DFT results

| crystal | space group | method | result | experiment |
|---|---|---|---|---|
| DyRhIn5 | P4/mmm | r2SCAN | ρa(300 K) 13 μΩ·cm; electrical resistivity along the c axis at 300 K 19 μΩ·cm | - |
| La5AsTe4 | I4/mmm, #139 | PBEsol + spin-orbit coupling | ρa(300 K) 24 μΩ·cm; electrical resistivity along the c axis at 300 K 34 μΩ·cm | - |
| ScGa2 | Imma | r2SCAN | ρa(300 K) 31 μΩ·cm; resistivity ρb at T = 300 K 21 μΩ·cm; electrical resistivity along the c axis at 300 K 29 μΩ·cm | - |
| Er4YAl15 | R-3m, #166 | r2SCAN | ρa(300 K) 20 μΩ·cm; electrical resistivity along the c axis at 300 K 16 μΩ·cm | - |
| Ni5Ir | P-62m, #189 | PBEsol | ρa(300 K) 16 μΩ·cm; electrical resistivity along the c axis at 300 K 30 μΩ·cm | - |
| 1T-TiTe2 | P-3m1, #164 | PBEsol + spin-orbit coupling | ρa(300 K) 39 μΩ·cm; electrical resistivity along the c axis at 300 K 94 μΩ·cm | resistivity 439 μΩ cm (single crystal, 295 K) |
| Y2Pd4P3 | I-4m2, #119 | r2SCAN | ρa(300 K) 46 μΩ·cm; electrical resistivity along the c axis at 300 K 810 μΩ·cm | - |
| LaAl | Cmcm, #63 | r2SCAN | ρa(300 K) 82 μΩ·cm; resistivity ρb at T = 300 K 47 μΩ·cm; electrical resistivity along the c axis at 300 K 32 μΩ·cm | - |